When monoclinic SrSeO3 (P2_1/c) is calculated with DFT (PBE), the calculated lowest direct bandgap is 4.10 eV.

We ran HSE06 hybrid DFT on PbMgO3 (R3c) and found that its calculated lowest direct bandgap is 2.20 eV, its mass density is 7.76 g/cm3 and its E_compound − E_competing phases is 4 meV/atom.

When monoclinic Y2Br3 (C2/m) is calculated with r2SCAN+rVV10, the calculated lowest direct bandgap is 0.92 eV.

When trigonal Pb2(BO3)Br (P321) is calculated with HSE06 hybrid DFT, the calculated lowest direct bandgap is 4.38 eV. When Pb2(BO3)Br (P321) is measured, the band gap is 3.33 eV (UV absorption edge).

When cubic HeK2SiF6 (Fm-3m) is calculated with HSE06 hybrid DFT, the calculated lowest direct bandgap is 10.39 eV.

When Pb4Hg3Br10 (I422) is calculated with HSE06 hybrid DFT, the calculated lowest direct bandgap is 2.15 eV.

We ran HSE06 hybrid DFT on trigonal LiHF2 (P3_221) and found that its calculated lowest direct bandgap is 9.92 eV, its mass density is 1.66 g/cm3 and its E_compound − E_competing phases is 19 meV/atom. When LiHF2 (R-3m) is measured, the density is 2.22 g/cm³.

We ran HSE06 hybrid DFT on GaAl3Te6 (P1) and found that its calculated lowest direct bandgap is 1.84 eV.